DFT results

We ran DFT-r2SCAN on Ta2Pb13Sn2Se3 [P-6m2] and found that its volume is 28 Å³/atom.

We ran DFT-r2SCAN on malayaite (CaSnSiO5) and found that its volume is 12 Å³/atom. In experiments on it, the volume is 12.13 Å³/atom (300 K, diffraction).

When Rb2VF6 [C2/m] is calculated with r²SCAN+U, the volume is 16 Å³/atom.

When digallium pentatelluride [I4/m] is calculated with r²SCAN+rVV10, the volume is 31 Å³/atom.

We ran optB86b-vdW on Rb2PdS2 [Immm] and found that its volume is 26 Å³/atom.

We ran DFT-PBE on FePd3 [P63/mmc] and found that its volume is 15 Å³/atom.

We ran DFT-PBE on Pr3Zn11 [Immm] and found that its volume is 19 Å³/atom.

When cubic zinc fluorozirconate is calculated with DFT-PBE, the volume is 17 Å³/atom.

When Mg2FeTaO6 [R3] is calculated with r²SCAN+U, the volume is 11 Å³/atom.

When Rb5AuBi2 [R-3m] is calculated with r²SCAN+rVV10, the volume is 42 Å³/atom.

We ran DFT-PBEsol on Li2CaRu3P3 [P4/nmm] and found that its volume is 16 Å³/atom.

When cobaltous fluoride [P-31m] is calculated with r²SCAN+U, the volume is 11 Å³/atom. In the lab, CoF2 (P42/mnm) shows a volume of 11.68 Å³/atom (diffraction).